## Ge₄S₂SeTe [Pm, No. 6], (001) in-plane biaxial strain of +1%
rev-vdW-DF2 results
directionally averaged hole effective mass (harmonic mean): 0.276 m0
mean in-plane normal stress in the tension-positive convention: 0.897 GPa

## Cu₂Ca₃O₄Cl₂ [I4/mmm, No. 139]
PBEsol results
V/N: 14.0 Å³/atom

## MnCdSb₂ [P4/nmm, No. 129]
PBEsol results
net magnetization: 0.00 μ_B/atom

## BiSbSe₂Te [R3m, No. 160]
PBEsol+D3(BJ) results
ΔHf: -0.23 eV per atom

## PbGe3Si2N8 [Pm], -3.6% uniaxial strain along [010], other dimensions held
PW91 results
computed band-gap energy: 1.18 eV

## NiZnInSb [P3m1], +1.5% biaxial strain in the (0001) plane
PBEsol results
density of states N(E) averaged over approximately EF ± 0.2 eV: 0.402 states/eV per atom
avg. Fermi velocity vF: 7.549 10⁵ m/s
ΔE vs. the undeformed cell: 4.626 meV atom⁻¹
mean in-plane normal stress in the tension-positive convention: 2.403 GPa

## CuTi [R-3m, No. 166]
PBE results
lattice parameter a: 2.715 Å
unit-cell edge length c: 13.70 Å
calculated density: 6.348 g/cc
mean nearest-neighbour (NN) spacing: 2.715 Å
experimental value: CuTi (amorphous): density 6.25 g/cm³

## indium(I) oxide [Pn-3m, No. 224]
LDA results
density of states N(E) averaged over approximately EF ± 0.2 eV: 0.519 states/eV per atom
C11: 83.08 GPa
C12: 55.08 GPa
C44: -11.46 GPa

## CuNi [Pm-3m, No. 221], external pressure of 12 GPa
PBE results
avg. Fermi velocity vF: 2.208 10⁵ m/s
largest on-site spin moment: 0.153 μ_B

## SnGeSTe [Cm, No. 8], uniaxial [010] strain of -2%
PBE results
V/N: 27.0 Å³/atom

## PbSi₂N₄ [P2₁/m, No. 11]
PET-OMAD-S (machine-learned potential) results
bulk modulus: 170 GPa

## Sc₂Ge₂S₅ [P-3m1, No. 164]
LDA results
computed lowest direct band-gap energy E_dir: 0.710 eV

## VPbO₄ [I4₁/amd, No. 141]
PET-OMat-S (machine-learned potential) results
C11: 138.2 GPa
C12: 31.38 GPa
C13: 62.65 GPa
C33: 182.0 GPa
C44: -389.5 GPa

## WC-type chromium monocarbide
PBEsol results
density of states N(E) averaged over approximately EF ± 0.2 eV: 0.314 states/eV per atom
avg. Fermi velocity vF: 3.749 10⁵ m/s

## arsenic pentafluoride [I4/m, No. 87], external pressure of 0.5 GPa
LDA results
computed band-gap energy: 3.49 eV

## rock-salt indium(III) nitride
PBEsol results
V/N: 12.4 Å³/atom
experimental value: InN (P63mc): volume 15.39 Å³/atom (diffraction)

## Au₂CaSi₂ [I4/mmm, No. 139]
SCAN results
V/N: 18.4 Å³/atom
experimental value: volume 18.70 Å³/atom (diffraction)

## AgLiP₂S₆ [C2, No. 5], (010) in-plane biaxial strain of -1%
PBE results
average electron effective mass: 1.55 m0

## Co₅Ir₅Ru₂ [P3m1, No. 156], (0001) in-plane biaxial strain of -1.5%
PBEsol results
net magnetization: 0.59 μ_B/atom

## PtNi2 [I4/mmm]
rev-vdW-DF2 results
computed band-gap energy: 0.00 eV

## AuBiPF [P3m1]
TPSS results
computed band-gap energy: 0.00 eV

## Ta2Nb3N5 [R-3m]
PBE results
density of states N(E) averaged over approximately EF ± 0.2 eV: 0.462 states/eV per atom

## hexagonal tungsten(VI) oxide [P6/mmm, No. 191], external pressure of 8 GPa
MACE-MPA-0 (machine-learned potential) results
enthalpy with the P4/ncc phase taken as zero: 84.14 meV atom⁻¹

## InTaSe₂ [P-6m2, No. 187], keeping the TaInS₂ lattice
PBE results
density of states N(E) averaged over approximately EF ± 0.2 eV: 0.309 states/eV per atom
avg. Fermi velocity vF: 4.565 10⁵ m/s
Drude ħω_p (rms average over x, y and z): 2.888 eV
bare in-plane plasma frequency ωp,ab: 2.990 eV
c-axis unscreened plasma energy: 2.673 eV
product of resistivity and electron mean free path, averaged over directions: 29.56 10⁻¹⁶ Ω m²

## BiSn₂Cu₇Ag₂ [P3m1, No. 156]
PW91 results
remark: doubtful: it includes the strain energy of another functional's geometry
ΔHf: 0.15 eV per atom

## Zn₂Ca₃SrN₄ [Amm2, No. 38], under biaxial strain of +1.5% in the (001) plane, other dimensions fixed
PBEsol results
directionally averaged hole effective mass (harmonic mean): 0.768 m0
ΔE vs. the undeformed cell: 3.720 meV atom⁻¹
mean in-plane normal stress in the tension-positive convention: 2.461 GPa

## Al₄SbP₃ [P-43m, No. 215]
GFN1-xTB (tight binding) results
shear modulus (VRH average): 31.15 GPa
VRH Young's modulus: 81.75 GPa
C11: 100.5 GPa
C12: 58.57 GPa
C44: 40.63 GPa
Hill-averaged Poisson ratio: 0.312

## Ge₂PBr, 2D sheet, uniaxial Δa/a0 = +2.4%, with a the shortest lattice vector
HSE06@PBE results
computed band-gap energy: 1.44 eV

## OsRh3B8 [Amm2]
SevenNet-l3i5 (machine-learned potential) results
V/N: 9.3 Å³/atom

## nickel monoaluminide [R-3m, No. 166], (0001) in-plane biaxial strain of +1.6%
PET-OMat-S (machine-learned potential) results
remark: without LO-TO splitting
highest optical phonon frequency at Γ: 334 cm^-1

## WMoSe4 [P-6m2], +1.5% biaxial strain in the (0001) plane
LDA results
V/N: 19.8 Å³/atom

## YAg2 [P6/mmm], on the lattice of YGa2
MACE-MPA-0 (machine-learned potential) results
remark: without LO-TO splitting
highest optical phonon frequency at Γ: 295 cm^-1